First-principles data

We ran vdW-DF2 on chalcopyrite zinc tin arsenide in #122 and found that its cell parameter a is 6.123 angstrom and its lattice constant c is 12.307 angstrom. As measured, ZnSnAs2 (I-42d) has a = 5.852, c = 11.705 Å (tetragonal). We ran r²SCANh on filled skutterudite Fe₄PrP₁₂ and found that its cell parameter a is 7.773 angstrom. Experiment gives Fe4PrP12 (Im-3) a = 7.813 Å (diffraction). We ran revPBE+D3 on chalcopyrite silver indium telluride and found that its cell parameter a is 6.447 angstrom and its lattice constant c is 12.708 angstrom. As measured, AgInTe2 (I-42d) has a = 6.42, c = 12.59 Å (chalcopyrite, 298 K). We ran LDA on magnetoplumbite-type strontium hexaferrite and found that its cell parameter a is 5.469 angstrom and its lattice constant c is 21.847 angstrom. Experimentally, it has a = 5.87, c = 23.1 Å (magnetoplumbite). When Ba3NiTa2O9 in P-3m1 is calculated with HSEsol, the cell parameter a is 5.700 angstrom and the lattice constant c is 7.015 angstrom. In experiments on it, a = 5.755, c = 7.075 Å (1:2 ordered hexagonal perovskite). When orthorhombic barium bromide in #62 is calculated with r²SCAN-L, the cell parameter a is 8.287 angstrom, the lattice constant b is 4.971 angstrom and the lattice constant c is 9.954 angstrom. Experiment gives it a = 8.276, b = 4.956, c = 9.919 Å (diffraction, on the paper's own axes). We ran revPBE on orthorhombic tin selenide in #62 and found that its cell parameter a is 12.079 angstrom, its lattice constant b is 4.219 angstrom and its lattice constant c is 4.720 angstrom. Measurements on it find a = 11.5, b = 4.1, c = 4.4 Å (orthorhombic, Pnma setting, powder X-ray diffraction, on the paper's own axes). When YMnO3 in P63cm is calculated with r²SCANh, the cell parameter a is 6.114 angstrom and the lattice constant c is 11.407 angstrom. As measured, it has a = 6.138, c = 11.405 Å (hexagonal, 300 K, powder X-ray diffraction). We ran LAK on antifluorite lithium selenide and found that its cell parameter a is 6.025 angstrom. Measurements on it find a = 6.01 Å (cF12). When AuEuSb in #194 is calculated with r²SCANh, the cell parameter a is 4.696 angstrom and the lattice constant c is 8.539 angstrom. Measurements on AuEuSb (P63/mmc) find a = 4.671 Å (X-ray diffraction). When dwornikite (NiSO₄·H₂O) is calculated with PBE, the cell parameter a is 6.771 angstrom, the lattice constant b is 7.833 angstrom, the lattice constant c is 7.508 angstrom and the β angle is 116.20 degrees. Experiment gives it a = 6.829, b = 7.605, c = 7.463 Å (monoclinic kieserite type (alpha), single crystal, 293 K, C2/c setting, single-crystal XRD, on the paper's own axes). When CaCu5-type lanthanum pentanickel is calculated with B3LYP, the cell parameter a is 4.996 angstrom and the lattice constant c is 4.155 angstrom. Measurements on it find a = 5.017, c = 3.986 Å (polycrystal). We ran BEEF-vdW on cubic europium(II) fluoride and found that its cell parameter a is 5.956 angstrom. Measurements on it find a = 5.84 Å (fluorite, nearest to 1:2 stoichiometry obtained, may contain some trifluoride). We ran MS2 on MnIrSn in F-43m and found that its cell parameter a is 6.118 angstrom. Experiment gives MnIrSn (F-43m) a = 6.182 Å (diffraction). When AgTlTe₂ in #119 is calculated with r²SCAN+D4, the cell parameter a is 3.535 angstrom and the lattice constant c is 18.787 angstrom. In experiments on AgTlTe2 (I-4m2), a = 3.92, c = 15.22 Å (298 K). When ScSI in #59 is calculated with revPBE+D3 (remark: it relaxed far from the starting structure), the cell parameter a is 3.852 angstrom, the lattice constant b is 5.052 angstrom and the lattice constant c is 8.545 angstrom. When ErCl3 in C2/m is calculated with SCAN, the cell parameter a is 6.791 angstrom, the lattice constant b is 11.695 angstrom, the lattice constant c is 6.486 angstrom and the β angle is 109.37 degrees. When C15 Cr₂Nb in #227 is calculated with PBE, the cell parameter a is 6.946 angstrom. Measurements on it find a = 6.99 Å. When rock-salt TiN in Fm-3m is calculated with LDA, the cell parameter a is 4.172 angstrom. In the lab, it shows a = 4.244 Å. When hexagonal chromium monohydride in #194 is calculated with PBE0, the cell parameter a is 2.923 angstrom and the lattice constant c is 4.742 angstrom. Experimentally, it has a = 2.719, c = 4.433 Å (powder, 8 K, neutron diffraction). We ran vdW-DF-cx on chalcocyanite (copper sulfate) and found that its cell parameter a is 8.414 angstrom, its lattice constant b is 6.644 angstrom and its lattice constant c is 4.885 angstrom. When it is measured, a = 8.396, b = 6.676, c = 4.827 Å (single crystal, 100 K, single-crystal X-ray diffraction, on the paper's own axes). When Pt₂Tm in #227 is calculated with r2SCAN, the cell parameter a is 7.586 angstrom. When it is measured, a = 7.556 Å (MgCu2 type (C15)). We ran SCAN on LaCuOTe (lanthanum copper oxytelluride) in #129 and found that its cell parameter a is 4.160 angstrom and its lattice constant c is 9.332 angstrom. As measured, it has a = 4.181, c = 9.344 Å. We ran PBE on YbCl2 in Pbca and found that its cell parameter a is 6.741 angstrom, its lattice constant b is 13.243 angstrom and its lattice constant c is 6.953 angstrom. In experiments on it, a = 6.7, b = 13.18, c = 6.96 Å (diffraction, on the paper's own axes). When Ga₂Ru in #70 is calculated with r²SCAN+rVV10, the cell parameter a is 4.710 angstrom, the lattice constant b is 8.150 angstrom and the lattice constant c is 8.665 angstrom. In experiments on Ga2Ru (Fddd), a = 8.19, c = 8.712 Å (orthorhombic TiSi2 type, ceramic, powder XRD, on the paper's own axes). When Bi2Hg3S2Cl8 in C2/m is calculated with r²SCAN+rVV10, the cell parameter a is 13.009 angstrom, the lattice constant b is 7.415 angstrom, the lattice constant c is 9.272 angstrom and the β angle is 117.28 degrees. As measured, Bi2Hg3S2Cl8 (C2/m) has a = 12.938, b = 7.383, c = 9.261 Å (on the paper's own axes). When CdCl₂ (cadmium chloride) in #166 is calculated with HSE06, the cell parameter a is 3.881 angstrom and the lattice constant c is 19.630 angstrom. In experiments on it, a = 3.854 Å (CdCl2 type). When marokite (Mn₂CaO₄) is calculated with r2SCAN, the cell parameter a is 3.163 angstrom, the lattice constant b is 9.938 angstrom and the lattice constant c is 9.669 angstrom. Measurements on Mn2CaO4 (Pbcm) find a = 3.158, b = 9.992, c = 9.674 Å (orthorhombic postspinel, 300 K, Pbcm setting, powder XRD, on the paper's own axes). When NiLuC₂ in #38 is calculated with r²SCAN+D4, the cell parameter a is 3.446 angstrom, the lattice constant b is 4.449 angstrom and the lattice constant c is 5.909 angstrom. Experimentally, it has a = 3.451, b = 4.479, c = 5.986 Å (single crystal, 298 K, single-crystal XRD, on the paper's own axes). When LaCuOSe (lanthanum copper oxyselenide) in #129 is calculated with vdW-DF-cx, the cell parameter a is 4.034 angstrom and the lattice constant c is 8.623 angstrom. Experiment gives it a = 4.067, c = 8.797 Å (powder, X-ray diffraction). When CdI2-type tin diselenide is calculated with PBE, the cell parameter a is 3.872 angstrom and the lattice constant c is 7.015 angstrom. When SnSe2 (P-3m1) is measured, a = 3.81, c = 6.14 Å (single crystal). When C15 Laves phase Ir₂Ce is calculated with revPBE+D3, the cell parameter a is 7.518 angstrom. Measurements on it find a = 7.571 Å (C15 Cu2Mg type).